Simulation summary

Q: What does PBE give for the MoCoNiSi₆ (100) surface (I4mm, no. 107) (3.6-Å-thick slab)?
A: The E_vac − EF is 4.48 eV.

Q: What does PBEsol give for the NiSi (100) surface (Pmmn, no. 59) (10.4-Å-thick slab)?
A: The E_vac − EF is 4.76 eV.
In the lab, NiSi (Pnma) shows a work function of 4.84 eV.

Q: What does PBE+D3 give for the (11-20) surface of CuBi (P63/mmc) (8.7 Å film)?
A: The E_vac − EF is 4.18 eV.

Task: estimate the WC result for the LaNiSi₂ (001) surface (Cmcm, no. 63) (8.2-Å-thick slab).
Answer: E_vac − EF 3.84 eV

Q: What does PBEsol give for the NiAgIn (11-20) surface (P3m1, no. 156) (8.9-Å-thick slab)?
A: The E_vac − EF is 4.52 eV.

Q: What does PBE give for the β-Sn₃N₄ (0001) surface (P6₃/m, no. 176) (5.2-Å-thick slab)?
A: The E_vac − EF is 5.79 eV.

Q: What does r2SCAN give for the TiCo₆Ge₆ (10-11) surface (P6/mmm, no. 191) (7.6-Å-thick slab)?
A: The E_vac − EF is 4.94 eV.

Task: estimate the r2SCAN result for the (100) surface of RuCuAl4 (I422) (11.9 Å film).
Answer: E_vac − EF 4.27 eV

Task: estimate the optB88-vdW result for the MoGeSi (110) surface (I4mm, no. 107) (11.6-Å-thick slab).
Answer: E_vac − EF 4.36 eV

Q: What does PBE give for the Al₂Ti (111) surface (Fm-3m, no. 225) (14.2-Å-thick slab) (remark: doubtful: the cells may differ in a second way, such as a distortion that only some of them made, so their differences needn't come from the stated change)?
A: The E_vac − EF is 3.31 eV.

Q: What does r2SCAN give for the PtNiGe₂ (100) surface (Pmn2₁, no. 31) (7.2-Å-thick slab)?
A: The E_vac − EF is 4.79 eV.

Task: estimate the r2SCAN result for the TaRu₃ (111) surface (Pm-3m, no. 221) (4.5-Å-thick slab).
Answer: E_vac − EF 4.71 eV

Task: estimate the PBE result for the (10-10) surface of moncheite (PtTe₂) (7.0-Å-thick slab).
Answer: E_vac − EF 4.37 eV
Measurements on PtTe2 (1T, P-3m1) find a work function of 4.65 eV (single crystal, (001) face, ultraviolet photoelectron spectroscopy).

Task: estimate the PBE result for the (001) surface of Mo2Fe (Fmmm) (6.4 Å film).
Answer: E_vac − EF 4.97 eV

Task: estimate the PBEsol result for the B20 MnSi (001) surface (8.9-Å-thick slab).
Answer: E_vac − EF 4.36 eV

Task: estimate the PBEsol result for the L10 NiFe (101) surface (P4/mmm, no. 123) (12.1-Å-thick slab).
Answer: E_vac − EF 5.04 eV